Simulation summary

AlTiIrTa (F-43m) by PBEsol+DMFT (remark: not the ground state) => calculated band gap 0.0 eV
Mg<sub>2</sub>GeZnO<sub>4</sub> (Pmm2) by QSGW => calculated band gap 3.4 eV
Al<sub>9</sub>NiTi<sub>2</sub> (P-1) by PBEsol+DMFT => calculated band gap 0.0 eV
PtLa<sub>2</sub>Si<sub>3</sub> (Imm2) by LDA => calculated band gap 0.0 eV
Zr2MoPd (P4/mmm), on the lattice of Ta2MoPd by r2SCAN => calculated band gap 0.0 eV
InNaO<sub>2</sub> (R-3m) by CAM-B3LYP => calculated band gap 6.6 eV; vs observed: optical gap 3.85 eV (from a Tauc plot, at an unstated temperature, by diffuse reflectance, on a powder)
CsNbO3 (R3m) by HSE06 => calculated band gap 4.8 eV
In<sub>2</sub>Rh<sub>4</sub>NbTa<sub>3</sub> (Amm2), (010) biaxial strain, ε = -0.8% by r2SCAN+rVV10 => calculated band gap 0.0 eV
TaRbSCl<sub>4</sub> (C2), (010) biaxial strain, ε = +2% by r2SCAN => calculated band gap 2.8 eV
RhPtLa<sub>2</sub>P<sub>2</sub> (P-6m2) by HSE06 => calculated band gap 0.0 eV
TiP-type MoC, under an applied pressure of 12 GPa by PBEsol => calculated band gap 0.0 eV; vs observed: MoC (phase not stated) at ambient pressure: band gap 0 eV (a metal, no gap)
Rb2NbF4 (I4/mmm) by HSE06 (remark: doubtful: it relaxed to a cell whose proportions differ from the given one's by over 8%) => calculated band gap 0.0 eV